DFT results

We ran r²SCAN on Bi2 Cl1 Lu1 O4 in P4/mmm, no. 123 and found that its heat of formation is -2.21 eV per atom.

When As2 Ni4 Y1 in P42/mnm, no. 136 is calculated with r²SCAN, the heat of formation is -0.65 eV per atom.

We ran r2SCAN+rVV10 on ZnSnAsP in I212121 and found that its heat of formation is -0.25 eV per atom.

When cubic CsAuCl3 is calculated with r²SCAN, the heat of formation is -1.21 eV per atom.

We ran r2SCAN+rVV10 on Cu8Cd4Sn3OsTe8Se8 in Imm2 and found that its heat of formation is -0.24 eV per atom.

We ran r²SCAN on Fe8Al3 in R-3m and found that its heat of formation is -0.17 eV per atom.

We ran r2SCAN+rVV10 on Br2 Ca3 O6 Te2 in C2/m, no. 12 and found that its heat of formation is -2.19 eV per atom.

We ran r²SCAN on O7 Ti6 in R-3, no. 148 and found that its heat of formation is -2.82 eV per atom.

We ran r²SCAN on Ba3 Ir1 O5 in Immm, no. 71 and found that its heat of formation is -2.27 eV per atom.

We ran r²SCAN on ditantalum nitride (Ta2N) in P-3m1, no. 164 and found that its heat of formation is -0.91 eV per atom. Measurements on Ta2N (phase not stated) find a formation enthalpy of -65 kcal/mol (298 K).

When δ′-dititanium nitride is calculated with r²SCAN, the heat of formation is -1.44 eV per atom. Measurements on Ti2N (P42/mnm) find a formation enthalpy of -397.4 kJ/mol (handbook value quoted as experimental).

We ran r²SCAN on palladium selenate (PdSeO4) in C2/c, no. 15 and found that its heat of formation is -0.55 eV per atom.